{"compound": "InScO3", "space_group": "C2/m", "system": "(001) surface, 19.7 Å film", "method": "PET-OMAD-S (machine-learned potential)", "surface energy σ [J/m2]": 0.82}
{"compound": "rhombohedral ordered Al1.5Ga0.5O3", "space_group": "R3, No. 146", "system": "Ga-site Si, sublattice concentration 1/4", "method": "revPBE", "remark": "doubtful: it includes the strain energy of another functional's geometry", "substitution energy E_sub [eV]": 1.61}
{"compound": "triclinic ordered Sn0.75Si0.25SSe", "space_group": "P1, No. 1", "method": "DFT-PBEsol", "remark": "doubtful", "reciprocal of the direction-averaged inverse hole effective mass [mₑ]": 0.679}
{"compound": "malayaite (SnCaSiO5)", "method": "DFT (LDA)", "E_form [eV atom⁻¹]": -2.77}
{"compound": "monoclinic ordered Hf0.5Zr0.5H2", "space_group": "C2/m, No. 12", "method": "PET-MAD-S 1.6 (machine-learned potential)", "remark": "doubtful: it relaxed to a cell whose proportions differ from the given one's by over 8%", "E_form [eV atom⁻¹]": -0.56}
{"compound": "monoclinic ordered Hf0.5Ti0.5AsBr", "space_group": "Pm, No. 6", "method": "PBE+D3(BJ)", "minimum optical phonon frequency ω_min at the Γ point (imaginary modes negative) [1/cm]": 80.89}
{"compound": "monoclinic ordered Na0.5Li0.5YO2", "space_group": "P2_1, No. 4", "system": "neutral vacant O site (site 1 of 4), pure-element reservoirs, 32-atom supercell", "method": "SevenNet-l3i5 (machine-learned potential)", "E_form [eV]": 7.30}
{"compound": "trigonal Al3P2As", "space_group": "P3m1, No. 156", "system": "neutral vacant As site, pure-element reservoirs, 24-atom supercell", "method": "DFT-PBE", "remark": "doubtful: it includes the strain energy of another functional's geometry", "E_form [eV]": 3.66}
{"compound": "Ga2AlAs3", "space_group": "Imm2", "system": "(100) surface, 8.1 Å film", "method": "DFT-PBE", "surface energy σ [J/m2]": 0.61}
{"compound": "MnP (manganese monophosphide)", "system": "(100) thin film, thickness: approx. 8 Å", "method": "DFT (LDA)", "theoretical band gap [eV]": 0.00}
{"compound": "monoclinic germanium monophosphide", "space_group": "C2/m, No. 12", "system": "nanosheet, 1 layer thick", "method": "DFT (r2SCAN)", "conduction band minimum below the vacuum level [eV]": 3.90}
{"compound": "Ga2Al2SbAs3", "space_group": "Amm2", "system": "neutral As-on-Sb antisite, 48-atom cell", "method": "DFT-PBEsol", "avg. 1NN radial relaxation around the defect (+ outward, − inward) [angstrom]": -0.139, "largest displacement magnitude among host-lattice atoms [angstrom]": 0.153}
{"compound": "orthorhombic ordered Hf0.75Ti0.25O2(001) slab", "space_group": "Immm, No. 71", "system": "10.0-Å-thick slab", "method": "DFT-PBEsol", "theoretical lowest direct bandgap [eV]": 1.718}
{"compound": "rhombohedral NiCo", "space_group": "R-3m, No. 166", "system": "neutral vacant Ni site, Ni-rich case, periodic cell with 32 atoms", "method": "MACE-MPA-0 (machine-learned potential)", "E_form [eV]": 1.75}
{"compound": "tetragonal TiHfPbSrO6", "space_group": "I-4, No. 82", "system": "Ti-site Ni, sublattice concentration 1/4", "method": "DFT-PBEsol", "cell parameter a [angstrom]": 5.598, "lattice constant c [angstrom]": 8.022, "average of the 6 shortest interatomic distances from the doping site [angstrom]": 1.899, "relative change in volume per atom [%]": -1.413}
{"compound": "pyrite platinum diphosphide", "method": "hybrid DFT (HSE06)", "theoretical lowest direct bandgap [eV]": 2.206}
{"compound": "cubic Ta (tantalum metal)", "space_group": "Im-3m, No. 229", "method": "DFT-PBEsol", "cell volume per atom [Å^3/atom]": 17.6, "experiment": "volume = 18.06 Å³/atom (diffraction)"}
{"compound": "CuAu-ordered InGaP2", "space_group": "P-4m2", "method": "DFT-PBEsol", "cell parameter a [angstrom]": 3.989, "lattice constant c [angstrom]": 5.693}
{"compound": "delta-gallium(II) selenide", "system": "nanosheet, 2L", "method": "PBE+D4", "conduction band minimum below the vacuum level [eV]": 3.90, "experiment": "GaSe (phase not stated): electron affinity = 3.35 eV"}
{"compound": "hexagonal ordered Hf0.5Zr0.5C(11-20) slab", "space_group": "P-6m2, No. 187", "system": "5.0-Å-thick slab", "method": "PW91", "remark": "doubtful: it includes the strain energy of another functional's geometry", "surface energy σ [J/m2]": 3.47}
{"compound": "L11 CuPt(11-20) slab", "space_group": "R-3m, No. 166", "system": "9.6-Å-thick slab", "method": "DFT-PBE", "average distance from each atom to its closest neighbor [angstrom]": 2.615, "separation of the film's two opposite outermost atomic planes [angstrom]": 8.023, "smallest interatomic separation [angstrom]": 2.579}
{"compound": "BN (boron nitride)", "system": "B-site Sn in a sheet, +1.6% in-plane biaxial strain, 1 in 16 substituted", "method": "DFT (LDA)", "remark": "doubtful", "conduction band minimum below the vacuum level [eV]": 5.07}
{"compound": "willemite-II trisilicon tetranitride", "system": "neutral Li interstitial, 28-atom simulation cell", "method": "DFT-PBEsol", "largest displacement magnitude among host-lattice atoms [angstrom]": 0.211}
{"compound": "orthorhombic Zn2SnO4 (dizinc stannate)", "space_group": "Pbam, No. 55", "system": "(010) facet, 14.6-Å-thick slab", "method": "HSE06@PBE", "theoretical lowest direct bandgap [eV]": 3.127}